[WC] AlNiMoTa (space group #216): average DOS within approximately ±0.2 eV of the Fermi level = 0.489 states/eV per atom, mean magnitude of the group velocity on the Fermi surface = 2.336 10⁵ m/s
[r²SCAN+D3(BJ)-ATM] C4H3N3 (space group Pc) (remark: doubtful): directional harmonic mean hole mass ⟨1/mh*⟩⁻¹ = 5.913 mₑ
[HSE06] chalcopyrite silver gallium telluride, at 0.5 GPa: calculated minimum direct band gap = 1.226 eV; vs measured: AgGaTe2 (chalcopyrite, I-42d) at ambient pressure: band gap = 1.32 eV (300 K)
[PBEsol] ZnBaSb2 (space group #129), +0.8% biaxial strain in the (001) plane: average DOS within approximately ±0.2 eV of the Fermi level = 0.170 states/eV per atom, energy difference ΔE with respect to the unstrained lattice = 1.041 meV atom⁻¹, mean biaxial stress (tension positive) = 0.725 GPa
[HSE06] CuAg2Co2 (space group #107): net magnetization = 0.8 μB per atom
[HSE06] 36H-silicon carbide (space group #156): calculated band-gap energy = 2.7 eV; vs measured: SiC (6H, P63mc): band gap = 3.0 eV (UV-Vis-NIR transmission)
[HSE06] Sc2GeS4 (space group #227): calculated band-gap energy = 1.5 eV
[PET-OMAD-S (machine-learned potential)] ScYCTe (space group #186): lowest zone-centre optic mode frequency (negative when imaginary) = 78.27 cm⁻¹
[PBEsol] elpasolite VKCs2F6: net magnetization = 0.2 μB per atom
[HSE06] Ag2KAsCl6 (space group #146), on the lattice of KAg2SbCl6: calculated band-gap energy = 4.0 eV
[HSE06+D3] AlSCl (space group #160), +1.6% uniaxial strain along [11-20], other dimensions held: calculated band-gap energy = 4.8 eV
[HSE06+BSE] YGa2ScN4 (space group #25): median photon energy of the optical transitions = 5.836 eV